Calculated properties

Sc2Co (I4/mmm, #139)
functional: r2SCAN meta-GGA
net magnetic moment μ: 0.33 Bohr magnetons per atom

CsCaCo2Cl8 (P-1, #2)
functional: r²SCAN+U+rVV10
net magnetic moment μ: 0.00 Bohr magnetons per atom

CoPO4 (Cmcm, #63)
functional: r²SCAN+U
net magnetic moment μ: 0.00 Bohr magnetons per atom

YCrNpO6 (P-31c, #163)
functional: r2SCAN meta-GGA
net magnetic moment μ: 0.44 Bohr magnetons per atom

LiCr2AsO6 (R3)
functional: r²SCAN+U
net magnetic moment μ: 0.60 Bohr magnetons per atom

Zr8Co2Rh (C2/m, #12)
functional: r2SCAN meta-GGA
net magnetic moment μ: 0.00 Bohr magnetons per atom

SrMnO4 (P21/c)
functional: r²SCAN+U
net magnetic moment μ: 0.17 Bohr magnetons per atom

LiCeEuSe3 (Cmcm, #63)
functional: r²SCAN+rVV10
net magnetic moment μ: 1.33 Bohr magnetons per atom

Sc2MgMo (Pmmm, #47)
functional: r2SCAN meta-GGA
net magnetic moment μ: 0.00 Bohr magnetons per atom

KZnVCl6 (C2/c, #15)
functional: r²SCAN+U+rVV10
net magnetic moment μ: 0.00 Bohr magnetons per atom

EuLuS2 (R-3m)
functional: r2SCAN meta-GGA
net magnetic moment μ: 0.00 Bohr magnetons per atom

MoFeB (Cmcm, #63)
functional: r2SCAN meta-GGA
net magnetic moment μ: 0.00 Bohr magnetons per atom

K2Co3Se4 (Fmmm)
functional: r2SCAN meta-GGA
net magnetic moment μ: 0.00 Bohr magnetons per atom

BaCuUS4 (P21/m)
functional: r2SCAN meta-GGA
net magnetic moment μ: 0.00 Bohr magnetons per atom

TlCuF4 (I4/mcm, #140)
functional: r2SCAN meta-GGA
net magnetic moment μ: 0.10 Bohr magnetons per atom

Cr21Fe2C6 (Fm-3m, #225)
functional: r2SCAN meta-GGA
net magnetic moment μ: 0.00 Bohr magnetons per atom

Li2CrF6 (P21/c, #14)
functional: r²SCAN+U
net magnetic moment μ: 0.22 Bohr magnetons per atom

Ba6CuAu (P-31c)
functional: r2SCAN meta-GGA
net magnetic moment μ: 0.06 Bohr magnetons per atom

Li3MnU2Se6 (C2/m, #12)
functional: r2SCAN meta-GGA
net magnetic moment μ: 0.00 Bohr magnetons per atom

Ce2PuS6 (Immm)
functional: r2SCAN meta-GGA
net magnetic moment μ: 0.00 Bohr magnetons per atom

Cu2PdF8 (P21/c)
functional: r²SCAN+U
net magnetic moment μ: 0.00 Bohr magnetons per atom

LiEuF4 (I41/a, #88)
functional: r2SCAN meta-GGA
net magnetic moment μ: 0.00 Bohr magnetons per atom

MgRuSn2 (Cmcm)
functional: r2SCAN meta-GGA
net magnetic moment μ: 0.00 Bohr magnetons per atom

Y2Fe3Ru (P63/mmc)
functional: r2SCAN meta-GGA
net magnetic moment μ: 1.15 Bohr magnetons per atom

V3NiIr2Ga2Al (Amm2, #38)
functional: r2SCAN meta-GGA
net magnetic moment μ: 0.00 Bohr magnetons per atom

TlRhUS3 (Cmcm, #63)
functional: r2SCAN meta-GGA
net magnetic moment μ: 0.00 Bohr magnetons per atom

BaRhO3 (P63/mmc)
functional: r2SCAN meta-GGA
net magnetic moment μ: 0.10 Bohr magnetons per atom

CePdH4 (Cmcm, #63)
functional: r2SCAN meta-GGA
net magnetic moment μ: 0.00 Bohr magnetons per atom

Ba4CoRe2O12 (R-3m, #166)
functional: r²SCAN+U
net magnetic moment μ: 0.16 Bohr magnetons per atom
expt.: saturation moment per atom 0.08421 μB (powder, 1.8 K, SQUID saturation magnetization)

Cs2RhO3 (Cmcm, #63)
functional: r²SCAN+rVV10
net magnetic moment μ: 0.00 Bohr magnetons per atom

Mn6O7F5 (P1, #1)
functional: r²SCAN+U
net magnetic moment μ: 0.83 Bohr magnetons per atom

LiLaNp2O8 (Cmmm)
functional: r2SCAN meta-GGA
net magnetic moment μ: 0.00 Bohr magnetons per atom